scheelite-type ScVO4 (I41/a) was studied in HSE06, where its calculated band gap equals 4.08 eV. When ScVO4 (I41/amd) is measured, the optical gap is 3.49 eV (77 K, lowest band of the luminescence excitation spectrum).
Within PBEsol+DMFT, Pt2Sn2MoWS12 (No. 5) is found to have a calculated band gap of 0.00 eV.